Calculated properties

cubic cadmium oxide (CdO) (Pm-3n) was studied in r²SCAN+D3(BJ)-ATM, where its calculated smallest direct gap equals 0.592 eV. As measured, CdO (phase not stated) has a smallest direct gap of 2.28 eV (100 K, thermoreflectance).
trigonal BaMnWO6 (P312) (+2% strain along [11-20], no Poisson relaxation) was studied in evGW@r²SCAN, where its calculated band gap equals 4.5 eV.
Ca2LaTaO6 (C2/m) (+1.12% shear strain between [100] and [010]) was studied in r²SCAN+D3(BJ)+SOC, where its energy relative to the unstrained cell equals 0.093 meV/atom and its shear stress equals 0.188 GPa.
monoclinic CaMg3Se4 (Cm) (-1.2% uniaxial deformation along [010]) was studied in DFT-PBEsol (remark: without LO-TO splitting), where its top optical phonon equals 301 cm-1.
Within DFT (r2SCAN), ScInS2 (P63/mmc) (-4.5% biaxial strain in the (0001) plane) is found to have a volume of 21 Å³/atom.
Within TASK, CsLuO2 (P63/mmc) is found to have a hole mass (harmonic mean over directions) of 1.349 m_e.
orthorhombic Ga3AlNAs3 (Pmm2) was studied in DFT (r2SCAN), where its energy of formation equals -0.4 eV/atom.
rhombohedral In3Al2P4Sb (R3m) was studied in r²SCAN+rVV10, where its hole mass (harmonic mean over directions) equals 0.268 m_e.
Within DFT (r2SCAN), Ni2SiO4 (Fd-3m) (+1.5% biaxial strain in the (111) plane) is found to have a largest spin moment on one atom of 1.685 μB, an energy relative to the unstrained cell of 4.925 meV/atom and a mean in-plane stress, positive in tension of 5.581 GPa. In the lab, Ni2SiO4 (Pnma) shows an ordered moment of 2.08 μB (for Ni, the larger of two sites' moments, at 2 K, by neutron diffraction, on a powder).
Within DFT (r2SCAN), Ru2CoAl4 (R-3m) (-2% uniaxial strain along [11-20]) (remark: without LO-TO splitting) is found to have a top optical phonon of 368 cm-1.
tetragonal Co2NbSi2 (I4/mmm) was studied in DFT-PBEsol (remark: without LO-TO splitting), where its top optical phonon equals 563 cm-1.
Within hybrid DFT (HSE06), rhombohedral MnCo4Ga3 (R-3m) (remark: doubtful) is found to have an energy of formation of -0.2 eV/atom.